First-principles data

1. AgSnSb (P3m1): SCAN+rVV10 (remark: doubtful: it includes the strain energy of another functional's geometry) formation energy 0.1 eV/atom
2. RbK2CuSe2 (I4/mmm): PET-MAD-S 1.6 (machine-learned potential) formation energy -1.0 eV/atom
3. RbMnSe2 (I-4m2): r2SCAN+rVV10 formation energy -1.0 eV/atom
4. YTiB4 (Pmma), (2,2) superlattice: MS0 (remark: doubtful: it includes the strain energy of another functional's geometry) formation energy -0.7 eV/atom
5. CaMg3O4 (Cmmm): r²SCAN formation energy -2.9 eV/atom
6. Ga2Te3 (I41md): r²SCAN formation energy -0.4 eV/atom [experiment: Ga2Te3 (α, F-43m): formation enthalpy = -239 kJ/mol]
7. In6AlN7 (R3m): r²SCAN (remark: doubtful: two programs disagree under PBEsol) formation energy -0.2 eV/atom
8. HfZr2NbN4 (Pmm2): HSE (remark: doubtful: it includes the strain energy of another functional's geometry) formation energy -1.6 eV/atom
9. Ti2SSe3 (Pm): rev-vdW-DF2 (remark: doubtful: it includes the strain energy of another functional's geometry) formation energy -1.2 eV/atom
10. Hf3B4 (Immm): r²SCAN formation energy -0.9 eV/atom
11. AlGaPSb (Cc): MS2 (remark: doubtful: it includes the strain energy of another functional's geometry) formation energy -0.3 eV/atom
12. ZnHg3SeTe3 (R3m): r2SCAN+SOC (remark: doubtful: it includes the strain energy of another functional's geometry) formation energy -0.3 eV/atom
13. RuRhPt4Al6 (I4/mmm): PET-OMat-S (machine-learned potential) formation energy -0.9 eV/atom
14. ZrPd3 (Pm-3m): GGA-PBEsol formation energy -0.8 eV/atom [experiment: ZrPd3 (P63/mmc): formation enthalpy = -337.6 kJ/mol, or -0.8747 eV/atom (powder, direct synthesis calorimetry)]
15. MgLa2Al (P4/mmm): r2SCAN+rVV10 formation energy -0.3 eV/atom
16. NbIr (Cmcm): GGA-PBEsol formation energy -0.5 eV/atom
17. Pb2CdSnTe4 (P4mm): LDA formation energy -0.3 eV/atom
18. HfMoB4 (Immm): rev-vdW-DF2 formation energy -0.7 eV/atom
19. SnTeS4 (P2/m): LDA formation energy -0.3 eV/atom
20. barium zirconium oxide (Cmmm): HSE formation energy -3.3 eV/atom [experiment: BaZrO3 (cubic perovskite, Pm-3m): formation enthalpy = -1779 kJ/mol (powder, 298.15 K, bomb calorimetry)]
21. TiNi3Pt (Cm): SevenNet-l3i5 (machine-learned potential) formation energy -0.5 eV/atom
22. GaInS2 (R3m): LDA formation energy -0.5 eV/atom
23. MgTi2Ir (Fm-3m): AM05+SOC formation energy -0.3 eV/atom
24. Sn3Ge2C (I-4m2): HSE formation energy 0.5 eV/atom
25. Au2CdSnTe4 (I-42m): OFR2 formation energy -0.2 eV/atom
26. CdHgZn4S6 (P3m1): TPSS (remark: doubtful: it includes the strain energy of another functional's geometry) formation energy -0.6 eV/atom
27. MgPd2Ga (P4/mmm): SevenNet-l3i5 (machine-learned potential) formation energy -0.7 eV/atom
28. ZnHfN2 (I-42d): r²SCAN formation energy -1.2 eV/atom
29. NaInS2 (R-3m): MACE-MPA-0 (machine-learned potential) formation energy -0.9 eV/atom
30. La2Lu4CuAg (I4mm): HSE formation energy -0.1 eV/atom
31. MgSnTe2 (R-3m): r2SCAN+rVV10 formation energy -0.6 eV/atom
32. Au4Sn (I4/m): r2SCAN+rVV10 (remark: doubtful: it includes the strain energy of another functional's geometry) formation energy 0.0 eV/atom